Simulation summary

BEEF-vdW run on hexagonal Y₂O₃ (space group P3̄m1, No. 164), +2.25% uniaxial strain along [1-100] finished: calculated smallest direct gap = 4.509 eV; vs observed: unstrained Y2O3 (bixbyite, Ia-3): band gap 5.5 eV
PBEsol+D3(BJ) run on Al₃BN₂P₂ (space group P4̄m2, No. 115) finished: calculated smallest direct gap = 0.387 eV
HSE06 run on AlY₂N₃ (space group Immm, No. 71) finished: calculated smallest direct gap = 2.279 eV
GLLB-SC run on trirutile Ta₂MgO₆, -1.6% uniaxial strain along [110] finished: calculated smallest direct gap = 5.411 eV; vs observed: unstrained Ta2MgO6 (P42/mnm): band gap 4.28 eV (absorption edge in optical transmission)
RS-DDH+SOC run on TlK₂RbBr₄ (space group P2/m, No. 10), +3.6% biaxial strain in the (001) plane, other dimensions held finished: calculated smallest direct gap = 5.853 eV
r2SCAN+D3(BJ) run on H₃SBr (space group R3m, No. 160), +1.5% uniaxial strain along [1-100] (remark: doubtful: it relaxed to a cell whose proportions differ from the given one's by over 8%) finished: calculated smallest direct gap = 4.827 eV
mBJ run on PbAgTeF (space group P4/nmm, No. 129), at 1.5 GPa finished: calculated smallest direct gap = 2.152 eV
DD-RSH-CAM run on 2H-AlAgO₂, +2.25% uniaxial strain along [1-100], other dimensions held finished: calculated smallest direct gap = 4.705 eV